DFT results

We ran PBEsol on neutral antisite tantalum on the scandium sublattice (Ta_Sc) in Sc₂Ta₂Al₃ in Cmmm (28-atom host supercell) and found that its mean radial displacement of the defect's first coordination shell (positive outward) is -0.032 Å and its largest displacement magnitude among host-lattice atoms is 0.043 Å.
When neutral antisite silicon on the palladium sublattice (Si_Pd) (11-fold site) in Pd₆GeSi₂ in P3 (27-site supercell, all Δμ = 0 relative to the elemental phases) is calculated with r2SCAN+rVV10 (remark: doubtful: it includes the strain energy of another functional's geometry), the energy of formation is 2.23 eV.
We ran LDA on SnTe (tin(II) telluride) in I4/mmm (at a (001) biaxial strain of +1%) (remark: doubtful: the k-points may have missed a band edge, or a crossing of bands) and found that its calculated HOMO-LUMO energy gap ΔEHL is 0.097 eV.
We ran HSE06@PBE on tellurium substituting for selenium (Te_Se) (site 1 of 3) in Al₂Se₃ (aluminum selenide) in Cc (1 in every 18 substituted) and found that its calculated largest Eg near the Fermi energy is 2.352 eV and its calculated HOMO-LUMO energy gap ΔEHL is 2.352 eV. Measurements on undoped Al2Se3 (α, monoclinic, Cc) find a band gap of 3.1 eV.
We ran r2SCAN on V₃Sb₂ in R3̄m and found that its cell volume per atom is 17.8 Å³ per atom.
We ran r2SCAN on a neutral Si vacancy in stishovite (SiO2) in P42/mnm (24-atom cell) and found that its mean radial displacement of the defect's first coordination shell (positive outward) is 0.116 Å and its largest displacement magnitude among host-lattice atoms is 0.140 Å.
We ran r2SCAN on a nanosheet of Al₂TeS (remark: doubtful) and found that its electron affinity χ is 3.71 eV.
We ran PBE+D3(BJ) on a sheet of WMoTe4 in Cm (3 layers) and found that its cleaving energy is 0.60 J/m2.
We ran PBE on a neutral Ga vacancy in Cu2GaAlO4 in P-3m1 (32-atom cell) and found that its mean radial displacement of the defect's first coordination shell (positive outward) is 0.118 Å and its largest displacement magnitude among host-lattice atoms is 0.127 Å.
When nitrogen substituting for hydrogen (N_H) in tetragonal zirconium dihydride (1 in every 32 substituted) is calculated with r2SCAN, the a is 3.479 Å, the c-axis lattice parameter is 4.621 Å, the average distance from the dopant site to its 6 nearest neighbors is 2.172 Å and the change in average atomic volume is 1.794 %.
When Na₂TaNbO₆ in R3 is calculated with HSE06@PBE, the calculated bandgap is 4.51 eV.
We ran PBE on the (0 1 0) GeSiC surface in C2/m (film 6.9 angstroms in thickness) and found that its average distance from each atom to its closest neighbor is 1.786 Å, its film thickness (nucleus to nucleus) is 5.243 Å and its separation of the closest pair of atoms is 1.376 Å.
We ran PET-OMat-S (machine-learned potential) on a neutral cobalt vacancy defect (Vac_Co) in CoBi in P6₃/mmc (32-atom cell, Co-rich growth conditions) and found that its energy of formation is -0.42 eV.
We ran PBEsol on C substituting for N (site 3 of 4) in GeSi2N4 in P21/m (1 in 16) and found that its a is 7.745 Å, its cell parameter along the b axis is 2.980 Å, its c-axis lattice parameter is 7.817 Å, its average distance from the dopant site to its 3 nearest neighbors is 1.841 Å and its change in average atomic volume is 1.156 %.
We ran PBEsol on a neutral Ag vacancy in MgAg2 in Cmcm (36-atom cell, Mg-rich) and found that its energy of formation is 0.68 eV.
We ran r2SCAN+D3(BJ) on In4TeSeS2 in Cm and found that its electron effective mass m* is 0.16 m0.
When a nanosheet of bulk Janus 3R-MoSSe (layer count 2) is calculated with HSE06, the calculated smallest direct gap is 1.683 eV.
When the (0 1 0) AuAlS₃ surface in Cc (film 16.9 angstroms in thickness) is calculated with PBEsol, the surface energy σ is 0.31 J/m2.
We ran LDA on the (110) surface of TiNbSi4 in F222 (4.2 Å film) (remark: doubtful: it includes the strain energy of another functional's geometry) and found that its surface energy σ is 2.25 J/m2.
When the neutral oxygen interstitial (Oᵢ) in PdAu in R3̄m (32-atom supercell under +0.8% (0001) biaxial strain ({111} of the parent cubic lattice)) is calculated with r2SCAN, the DOS near EF (about ±0.4 eV) is 0.556 states/eV per atom.
We ran PET-OMAD-S (machine-learned potential) on Si₅CGe₄ in R3m (remark: without LO-TO splitting) and found that its highest Γ-point phonon frequency is 728 cm^-1.
When neutral antisite gallium on the antimony sublattice (Ga_Sb) (site 7 of 7) in Ga₄Al₃Sb₇ in R3m (42-atom host supercell) is calculated with PBEsol (remark: doubtful: it relaxed to a cell whose proportions differ from the given one's by over 8%), the calculated HOMO-LUMO energy gap ΔEHL is 0.000 eV.
We ran vdW-DF-cx on the (112̄0) MgS₂ surface in R3̄m (film 3.9 angstroms in thickness) (remark: doubtful: it includes the strain energy of another functional's geometry) and found that its surface energy σ is 0.70 J/m2.
We ran LDA on the (1 1 0) B1 cadmium sulphide surface (film 5.7 angstroms in thickness) and found that its vacuum work function is 4.91 eV. When CdS (P63mc) is measured, the work function is 4.7 eV.
We ran PBE+D3(BJ) on a sheet of LiInBr2I2 in P2/m (2 layers) and found that its IP is 6.66 eV.
We ran PBEsol on the (1 1 1) surface of cuprite (copper(I) oxide) (film 7.3 angstroms in thickness) and found that its IP is 4.89 eV. In the lab, the (111) surface of Cu2O (Pn-3m) shows an ionisation energy of 5.78 eV ((111) face, 90 K, 6 eV laser photoemission).
When C substituting for N in TaNbN2 in P-6 (1 in 18) is calculated with rev-vdW-DF2, the DOS near EF (about ±0.4 eV) is 0.100 states/eV per atom.
We ran PET-OMat-S (machine-learned potential) on the (010) surface of NbSn2 in Fddd (9.8 Å film) and found that its surface energy σ is 1.06 J/m2.
When Bi substituting for Sn in Si2GeSn in P-6m2 (1 in 8) is calculated with LDA (remark: doubtful: it includes the strain energy of another functional's geometry), the energy of substitution is 0.91 eV.
When a neutral Li-on-In antisite (next to 4 Ag, 3 In and 7 Li) in Li2AgIn2 in R3m (35-atom cell, from the pure elements) is calculated with PBE+D3 (remark: doubtful: it includes the strain energy of another functional's geometry), the energy of formation is -0.33 eV.
We ran PBE+D3(BJ) on a nanosheet of NbWS₂Se₂ in Pm (number of layers: 1) and found that its vacuum work function is 5.51 eV.
We ran PBE on the (0001) surface of layered hexagonal AlN in P63/mmc (12.6 Å film) and found that its electron affinity χ is 2.01 eV. In the lab, AlN (P63mc) shows an electron affinity of 1.9 eV.